{"formula": "CdZn₂Ti₃", "sg": "Cmmm", "xc": "PBEsol", "formation energy [eV/atom]": -0.12}
{"formula": "N", "sg": "C222₁", "case": "at 3 GPa", "xc": "HSE06+D3", "remark": "doubtful: two programs disagree under rVV10", "a [angstrom]": 3.658, "unit cell dimension c [angstrom]": 6.104, "shortest N–neighbor distance in the first coordination shell [angstrom]": 1.101, "first-shell N bond distance (max.) [angstrom]": 1.101, "change in cell volume [%]": -25.96}
{"formula": "HfTiO4", "sg": "Pmc21", "xc": "revTPSS", "calculated minimum direct band gap [eV]": 3.204}
{"formula": "ordered Mg₀.₅Zn₀.₅Se₀.₅Te₀.₅", "sg": "Cc", "xc": "LDA", "cell volume per atom [Å³/atom]": 26.2}
{"formula": "BiCdP", "sg": "C2", "case": "on the lattice of CdSbP", "xc": "r2SCAN", "electronic DOS in a window of about ±0.2 eV centered on the Fermi energy [states/eV per atom]": 0.024}
{"formula": "Al₅As₃Se₃", "sg": "Pmm2", "xc": "PBEsol", "directionally averaged hole effective mass (harmonic mean) [mₑ]": 0.848, "Voigt–Reuss–Hill shear modulus [GPa]": 26.05, "VRH-averaged elastic modulus E [GPa]": 66.24, "Hill-averaged Poisson ratio": 0.272, "aggregate compressional wave velocity V_P [km s⁻¹]": 4.686}
{"formula": "AlInScN₃", "sg": "P3m1", "xc": "r2SCAN", "remark": "without LO-TO splitting", "top zone-centre optical mode [1/cm]": 683}
{"formula": "CaH₂", "sg": "Fm-3m", "xc": "r2SCAN", "remark": "without LO-TO splitting", "top zone-centre optical mode [1/cm]": 972}
{"formula": "Pd4CuAl3", "sg": "P4/mmm", "xc": "PET-MAD-S 1.6 (machine-learned potential)", "lowest optical phonon frequency at Γ (imaginary shown as negative) [1/cm]": 75.11}
{"formula": "Mg2PtZn", "sg": "Fm-3m", "xc": "PET-MAD-S 1.6 (machine-learned potential)", "cell volume per atom [Å³/atom]": 16.0}
{"formula": "chalcopyrite MgSiN₂", "case": "+4.5% uniaxial strain along [110]", "xc": "PBEsol", "remark": "without LO-TO splitting", "top zone-centre optical mode [1/cm]": 858, "observed": "unstrained MgSiN2 (wurtzite-derived orthorhombic, Pna21): highest zone-centre phonon 1026 cm⁻¹ (powder, Raman)"}
{"formula": "SiO₂", "sg": "C2", "case": "-0.75% uniaxial strain along [100]", "xc": "r2SCAN", "lowest optical phonon frequency at Γ (imaginary shown as negative) [1/cm]": 46.89, "mean high-frequency relative permittivity": 1.978, "static refractive index n(0) averaged over directions": 1.406, "observed": "unstrained SiO2 (amorphous): refractive index 1.45 (infrared); unstrained SiO2 (α-quartz, P3121): electronic permittivity 2.4"}